## MgPd4H4 (I4/m)
DFT (r2SCAN) results
atomic volume: 9.7 Å³/atom

## WZrN₂ (No. 62)
DFT (r2SCAN) results
atomic volume: 11.1 Å³/atom

## TiAgF₆ (No. 2)
DFT (r2SCAN) results
atomic volume: 13.8 Å³/atom
measured: volume 14.10 Å³/atom (diffraction)

## K2HfSi3O9 (P63/m)
DFT (r2SCAN) results
atomic volume: 14.1 Å³/atom

## PrCs₃Sb₂O₆ (No. 164)
r²SCAN+rVV10 results
atomic volume: 22.7 Å³/atom

## TiFeBiSrO₆ (No. 146)
r²SCAN+U results
atomic volume: 12.4 Å³/atom

## magnetoplumbite-type barium hexaferrite
r²SCAN+U results
atomic volume: 11.0 Å³/atom
measured: volume 10.75 Å³/atom (diffraction)

## Pt₃Th (No. 194)
DFT (r2SCAN) results
atomic volume: 18.8 Å³/atom

## Co₂LaAsN (No. 63)
DFT (r2SCAN) results
atomic volume: 14.6 Å³/atom

## ZnMg₄O₅ (No. 87)
hybrid DFT (HSE06) results
atomic volume: 9.4 Å³/atom

## potassium formate (KHCO₂) (No. 63)
DFT (r2SCAN) results
atomic volume: 13.7 Å³/atom

## Ga₃BN₄ (No. 8)
DFT (r2SCAN) results
atomic volume: 9.9 Å³/atom

## MgB₉N (No. 166)
DFT (r2SCAN) results
atomic volume: 7.9 Å³/atom
measured: volume 7.96 Å³/atom (293 K, diffraction)

## InPtYb (No. 189)
DFT (r2SCAN) results
atomic volume: 21.6 Å³/atom

## CdTb₄S₂ (No. 63)
DFT (r2SCAN) results
atomic volume: 25.1 Å³/atom

## Li2SrSnSe4 (I-42m)
r²SCAN+rVV10 results
atomic volume: 25.2 Å³/atom

## Bi₂ZnTi₄ (No. 140)
DFT (r2SCAN) results
atomic volume: 20.2 Å³/atom

## Sc₂BaTe₄ (No. 62)
r²SCAN+rVV10 results
atomic volume: 31.9 Å³/atom

## RuPbF₆ (No. 2)
DFT (r2SCAN) results
atomic volume: 15.5 Å³/atom

## MnCa₅O₆ (No. 12)
hybrid DFT (HSE06) results
atomic volume: 13.3 Å³/atom

## ZnTb₄Si₃ (No. 25)
DFT (r2SCAN) results
atomic volume: 22.4 Å³/atom

## SnCdNa₂ (No. 194)
DFT (r2SCAN) results
atomic volume: 27.0 Å³/atom
measured: volume 27.25 Å³/atom (diffraction)

## stoiberite (V₂Cu₅O₁₀)
r²SCAN+U+rVV10 results
atomic volume: 11.3 Å³/atom
measured: volume 11.50 Å³/atom (diffraction)

## GaBaH₅ (No. 31)
DFT (r2SCAN) results
atomic volume: 14.0 Å³/atom